{"formula": "AgGa5O8", "sg": "F-43m", "xc": "r²SCAN+rVV10, harmonic", "softest optical mode frequency at the Γ point (r2SCAN, negative for an unstable mode) [cm-1]": 83, "frequency of the top phonon branch at Γ at the r2SCAN level, ignoring LO-TO splitting [cm-1]": 784, "lowest r2SCAN vibrational frequency among modes that double the unit cell (negative for an imaginary mode) [cm-1]": -6, "phonon cutoff frequency from r2SCAN [cm-1]": 784}
{"formula": "CsOs2O6", "sg": "Fd-3m", "xc": "r²SCAN+rVV10", "E_form [eV/atom]": -1.40}
{"formula": "BiGaS3", "sg": "P21/c", "xc": "r²SCAN+rVV10", "volume [A^3/atom]": 25.1}
{"formula": "Ni2CoV3(PO4)6", "sg": "R3", "xc": "r²SCAN+U", "remark": "the magnetic order is undecided", "net magnetic moment μ [μB/atom]": 0.11}
{"formula": "CdI2-type TiTe2", "xc": "r²SCAN+rVV10", "B0 [GPa]": 31, "lab value": "bulk modulus 28.6 GPa (1T, CdI2-type trigonal, powder, high-pressure synchrotron XRD)"}
{"formula": "Si3As4", "sg": "P-43m", "xc": "G0W0@r²SCAN", "calculated Eg^QP (G₀W₀) [eV]": 1.10}
{"formula": "Zr7Pd16Ga8Pb", "sg": "Fm-3m", "xc": "r2SCAN", "ρ [g/cm3]": 9.65, "energy relative to competing phases [meV per atom]": 86, "crystal binding energy relative to isolated atoms [eV/atom]": 4.76, "total DOS at the Fermi energy [per eV per atom]": 0.61}
{"formula": "SrPb7Al16Te32", "sg": "I422", "xc": "HSEsol", "net magnetic moment μ [μB/atom]": 0.00}
{"formula": "BaSn3S4 (110)", "sg": "Pm", "xc": "r2SCAN", "γ_surf [J/m^2]": 0.34}
{"formula": "Sc3Se2S (105)", "sg": "Immm", "xc": "r2SCAN", "γ_surf [J/m^2]": 0.63}
{"formula": "Mg3MoO6", "sg": "R3", "xc": "r²SCAN, at 300 K with vibrations", "phonon-corrected volume V at 300 K from the r2SCAN meta-GGA [A^3/atom]": 10.61}
{"formula": "PrMoO4", "sg": "C2/c", "xc": "r2SCAN", "shear modulus μ [GPa]": 58, "tensile modulus [GPa]": 153}
{"formula": "GdZrNi2As2", "sg": "P63/mmc", "xc": "r2SCAN", "degree of elongation of the equilibrium particle shape": 1, "equilibrium crystal shape (ECS) flatness": 1.12, "weighted surface energy of the Wulff shape [J/m^2]": 1.518, "energy of formation of a 5 nm nanocrystal [eV/atom]": -0.902, "Wulff crystal sphericity": 0.93}
{"formula": "TaMoSe2S2", "sg": "P-6m2", "xc": "r²SCAN+D4", "remark": "the magnetic order is undecided", "max. atomic moment [Bohr magnetons]": 0.30, "μ0M [T]": 0.06, "absolute DOS spin polarization at EF [%]": 51, "energy of the lowest non-ferromagnetic order relative to the ferromagnetic state [meV per magnetic atom]": 0.0}
{"formula": "Pb3SnTe4", "sg": "P4/mmm", "xc": "DD-RSH-CAM", "calculated DD-RSH-CAM band gap [eV]": 0.31}
{"formula": "Bi4GeSe7", "sg": "P-3m1", "xc": "r²SCAN+rVV10", "B0 [GPa]": 36}
{"formula": "ZnAl2GeN4", "sg": "I-42m", "xc": "derived from a search for surface states (r²SCAN)", "remark": "may differ on a face or cut of like energy", "semilocal Eg(surface)/Eg(bulk) [%]": 72}
{"formula": "PbCd2O4", "sg": "Pbam", "xc": "r2SCAN", "E_form [eV/atom]": -1.17}
{"formula": "In5As3Se3", "sg": "Cm", "xc": "r2SCAN", "calculated band-gap energy [eV]": 0.69}
{"formula": "Zr2TcIn", "sg": "P4/mmm", "xc": "r2SCAN", "net magnetic moment μ [μB/atom]": 0.00}
{"formula": "Zr4O", "sg": "R-3", "case": "(11-20) surface", "xc": "PBEsol", "γ_surf [J/m^2]": 1.96}
{"formula": "(H3O)4HfNbF12", "sg": "P-1", "xc": "r²SCAN+rVV10", "remark": "the magnetic order is undecided", "max. atomic moment [Bohr magnetons]": 0.46, "μ0M [T]": 0.04, "energy of the lowest non-ferromagnetic order relative to the ferromagnetic state [meV per magnetic atom]": 0.0}
{"formula": "Mg3SeS2", "sg": "Cc", "xc": "r²SCAN+U, scaled to measurement", "Mn²⁺ emission energy (r2SCAN+U) [eV]": 2.38}
{"formula": "Ca3YNi8", "sg": "R3m", "xc": "LDA", "average formation energy E_f for a vacancy set [eV]": 1.20}
{"formula": "Be2AlO2N", "sg": "Cmc21", "xc": "HSE06", "volume [A^3/atom]": 7.9}
{"formula": "MgTa2O6 (110)", "sg": "P42/mnm", "case": "atoms: as cut, against: SiC", "xc": "r2SCAN", "ionization energy (IE) calculated with a semilocal XC functional [eV]": 8.30, "electron affinity Eea calculated with a semilocal XC functional [eV]": 4.90, "semilocal conduction-band offset ΔEc with respect to cubic SiC [eV]": -0.42, "valence-band offset ΔEv seen by holes from cubic SiC (semilocal DFT) [eV]": 2.10, "limiting carrier injection barrier from cubic SiC without a hybrid functional [eV]": -0.42}
{"formula": "HoNi2Al5 (100)", "sg": "Immm", "case": "nonmagnetic calculation", "xc": "r2SCAN", "electron work function [eV]": 4.48}
{"formula": "ZnNiSi2O6", "sg": "C2/c", "case": "(110) surface", "xc": "r²SCAN+U", "γ_surf [J/m^2]": 1.05}
{"formula": "Hf2ZrP", "sg": "Cmcm", "xc": "r2SCAN", "net magnetic moment μ [μB/atom]": 0.00}
{"formula": "KScS2", "sg": "R-3m", "xc": "r2SCAN", "volume [A^3/atom]": 23.0, "lab value": "volume 22.76 Å³/atom (292 K, diffraction)"}
{"formula": "TiV3", "sg": "Immm", "case": "no spin", "xc": "r2SCAN", "E_form [eV/atom]": 0.07}
{"formula": "SrIr6Si4", "sg": "P-6m2", "xc": "r²SCAN, with faces that a learned potential relaxed and DFT didn't", "nanoparticle formation energy ΔEf at a size of 5 nm, using slab models relaxed only with a machine-learned interatomic potential [eV/atom]": -0.491}